Calculated properties

r²SCAN run on pyrophanite (TiMnO₃) (space group R3̄, #148), ε_biax = -3% in the (0001) plane finished: reciprocal of the direction-averaged inverse hole effective mass = 2.331 m0, maximum site-projected spin moment = 4.394 μB, ΔE vs. the undeformed cell = 23.71 meV/atom, mean biaxial stress (tension positive) = -11.67 GPa [expt.: unstrained TiMnO3 (R-3): ordered moment = 4.55 μB (powder, for Mn, 4.2 K, neutron diffraction)]
LDA run on Pb2SSe (space group P4/nmm) (remark: doubtful: it includes the strain energy of another functional's geometry) finished: ΔH_f = -0.57 eV atom⁻¹
PBE+D3(BJ) run on WMo2VTe8 (space group Pm), -1% biaxial strain in the (001) plane finished: cell parameter a = 6.257 Å, lattice constant b = 3.435 Å, c-axis lattice parameter = 13.20 Å, mass per unit volume = 8.495 g/cm3, average nearest-neighbor distance ⟨d_NN⟩ = 2.710 Å, shortest Te nearest-neighbour distance = 2.658 Å
SCAN run on Ni₃IrSi₄ (space group Cc, #9), +1.6% uniaxial strain parallel to [001] finished: N(E) within ~0.4 eV of E_F = 0.256 states/eV per atom
r²SCAN run on CdLi (space group Pm3̄m, #221) (remark: doubtful) finished: mean Fermi velocity ⟨v_F⟩ = 11.50 10⁵ m/s
r2SCAN+D3(BJ)-ATM run on In₄Ag₃ (space group I4/mmm, #139), +1.5% uniaxial strain parallel to [001] finished: volume per atom = 21.6 A^3/atom
PBEsol run on Co₃Ti₃Ge₂Si (space group P6̄, #174), ε_biax = +2% in the (0001) plane finished: N(E) within ~0.2 eV of E_F = 0.926 states/eV per atom, ΔE vs. the undeformed cell = 8.541 meV/atom, mean biaxial stress (tension positive) = 4.780 GPa
PBEsol run on RhLaSi₃ (space group I4mm, #107) finished: lowest q = 0 optical phonon frequency ν_opt (minus sign if imaginary) = 129.8 cm⁻¹
TPSS run on TlGeI₃ (space group Cmcm, #63) (remark: doubtful: it includes the strain energy of another functional's geometry) finished: ΔH_f = -0.53 eV atom⁻¹
PBE run on Ga5ScN6 (space group P3m1), on the lattice of Ga5AlN6 finished: lowest q = 0 optical phonon frequency ν_opt (minus sign if imaginary) = 55.45 cm⁻¹, ε_∞ (isotropic average) = 5.998, isotropically averaged refractive index n(λ → ∞) = 2.449, birefringence n_∥ − n_⊥ relative to the optic axis = 0.004
PBE run on In₂Ga₂Sr (space group Imm2, #44), ε_biax = -2.4% in the (010) plane finished: volume per atom = 25.5 A^3/atom
PBEsol run on W₄TaZrN₆ (space group P3m1, #156), (0001) in-plane biaxial strain of +1.5%, no out-of-plane cell relaxation finished: average nearest-neighbor distance ⟨d_NN⟩ = 2.174 Å, shortest Ta nearest-neighbour distance = 2.217 Å, distance from tantalum to the furthest atom in its first coordination sphere = 2.221 Å
PBE run on Ga2AlSb3 (space group Imm2), at 4.5 GPa finished: lowest q = 0 optical phonon frequency ν_opt (minus sign if imaginary) = 51.98 cm⁻¹
vdW-DF run on HfCdCu₂O₄ (space group P3̄m1, #164) finished: N(E) within ~0.2 eV of E_F = 0.432 states/eV per atom, spin polarisation in the vicinity of the Fermi level = -0.89 %, maximum site-projected spin moment = 0.159 μB
PET-MAD-S 1.6 (machine-learned potential) run on ordered Ga₀.₆Al₀.₄N (space group I4̄m2, #119), +1% uniaxial strain parallel to [001] finished: volume per atom = 11.0 A^3/atom
MS2 run on Zn₂Na₂CTe (space group Pmm2, #25) finished: theoretical lowest direct bandgap = 0.446 eV
PBEsol run on NiCo₂RuSi₈ (space group P4/mmm, #123), pressure: 8 GPa finished: cell parameter a = 5.297 Å, c-axis lattice parameter = 5.415 Å, mass per unit volume = 5.489 g/cm3, average nearest-neighbor distance ⟨d_NN⟩ = 2.289 Å, shortest Co nearest-neighbour distance = 2.278 Å, distance from cobalt to the furthest atom in its first coordination sphere = 2.278 Å
HSE06@PBE run on Mg₅PbS₃Se₃ (space group Cm, #8), pressure: 4 GPa finished: theoretical lowest direct bandgap = 3.098 eV
PET-OMat-S (machine-learned potential) run on NbSi₅C₆ (space group P3m1, #156), (0001) in-plane biaxial strain of +1.6%, no out-of-plane cell relaxation finished: ΔE vs. the undeformed cell = 8.275 meV/atom, mean biaxial stress (tension positive) = 7.278 GPa
MS2 run on CuPt-type AgPt finished: theoretical band gap = 0.00 eV
EAM (force field) run on Fe2Pt3Pd3 (space group P-4m2) finished: elastic stiffness coefficient c44 = 98.20 GPa, polycrystalline Poisson's ratio ν (Hill average) = 0.368, v_L (polycrystal) = 4.742 km/s, polycrystalline transverse sound velocity = 2.166 km/s, Debye temperature Θ_D from the average sound velocity = 302.7 K
PET-OMat-S (machine-learned potential) run on AlNi (space group R3̄m, #166), ε_biax = +1.6% in the (0001) plane finished: lowest q = 0 optical phonon frequency ν_opt (minus sign if imaginary) = 195.3 cm⁻¹
RPBE run on BaSrNb2O6 (space group P4/mmm), on the lattice of BaSrRu2O6 (remark: doubtful) finished: N(E) within ~0.2 eV of E_F = 0.238 states/eV per atom
PET-OMat-S (machine-learned potential) run on Mg2Zn3O5 (space group R3m), +1.6% biaxial strain in the (0001) plane finished: volume per atom = 12.6 A^3/atom